When ordered HgGa<sub>0.5</sub>Al<sub>0.5</sub>S<sub>2</sub> (I-4, tetragonal) (lattice fixed to that of Au<sub>2</sub>GaAlS<sub>4</sub>) is calculated with PBE, the density of electronic states g(E) within roughly 0.2 eV on either side of the Fermi level is 0.548 states/eV per atom.
We ran LDA on rock-salt hafnium monocarbide (Fm-3m, cubic) and found that its density of electronic states g(E) within roughly 0.2 eV on either side of the Fermi level is 0.143 states/eV per atom.
When TiNbMoSi6 (P2) is calculated with LDA, the density of electronic states g(E) within roughly 0.2 eV on either side of the Fermi level is 0.338 states/eV per atom.
When ordered InTe<sub>0.5</sub>S<sub>0.5</sub> (R-3m, rhombohedral) is calculated with revTPSS, the density of electronic states g(E) within roughly 0.2 eV on either side of the Fermi level is 0.473 states/eV per atom and the average band velocity magnitude at E<sub>F</sub> is 7.355 10⁵ m/s.
We ran r2SCAN on ordered Sn<sub>0.25</sub>Ge<sub>0.75</sub> (R3m, rhombohedral) and found that its density of electronic states g(E) within roughly 0.2 eV on either side of the Fermi level is 0.035 states/eV per atom.
When Ba1 Ca3 O1 (Pm-3m, cubic) is calculated with r2SCAN, the density of electronic states g(E) within roughly 0.2 eV on either side of the Fermi level is 0.515 states/eV per atom.
We ran WC on Cu1 Ni1 Sn8 (C222, orthorhombic) and found that its density of electronic states g(E) within roughly 0.2 eV on either side of the Fermi level is 0.390 states/eV per atom.
When C2 N1 Ta6 (P312, trigonal) ((0001)-plane biaxial strain: +1.5%) is calculated with r2SCAN, the density of electronic states g(E) within roughly 0.2 eV on either side of the Fermi level is 0.317 states/eV per atom.
We ran AM05 on Ag1 Au4 In1 (R3, rhombohedral) and found that its density of electronic states g(E) within roughly 0.2 eV on either side of the Fermi level is 0.296 states/eV per atom.
When TiSe2 (P42/nmc) is calculated with LDA, the density of electronic states g(E) within roughly 0.2 eV on either side of the Fermi level is 0.475 states/eV per atom.
When Co2PtNiSi4 (Pm) (-1% biaxial strain in the (010) plane) is calculated with PBEsol, the density of electronic states g(E) within roughly 0.2 eV on either side of the Fermi level is 0.257 states/eV per atom, the strain energy E<sub>s</sub> is 1.402 meV/atom and the average in-plane normal stress (+ tensile, − compressive) is -2.082 GPa.
We ran r2SCAN on CuHgO2 (P3m1) and found that its density of electronic states g(E) within roughly 0.2 eV on either side of the Fermi level is 0.775 states/eV per atom and its average band velocity magnitude at E<sub>F</sub> is 1.945 10⁵ m/s.
When Ag (Fm-3m) is calculated with LDA (VWN), the density of electronic states g(E) within roughly 0.2 eV on either side of the Fermi level is 0.276 states/eV per atom and the average band velocity magnitude at E<sub>F</sub> is 13.88 10⁵ m/s.
We ran r²SCAN+D4 on Ba3 N1 (P6<sub>3</sub>/mcm, hexagonal) and found that its density of electronic states g(E) within roughly 0.2 eV on either side of the Fermi level is 0.697 states/eV per atom.
We ran vdW-DF-cx on FeAl (Pm-3m) and found that its density of electronic states g(E) within roughly 0.2 eV on either side of the Fermi level is 1.087 states/eV per atom, its spin polarisation near the Fermi level is -71.71 % and its maximum spin magnetic moment on a single atom is 0.723 μ_B. Experiment gives it an ordered moment of 0 μB (for Fe).
We ran PBE+U on cubic PbVO<sub>3</sub> (external pressure of 12 GPa) and found that its density of electronic states g(E) within roughly 0.2 eV on either side of the Fermi level is 0.286 states/eV per atom and its spin polarisation near the Fermi level is 100 %.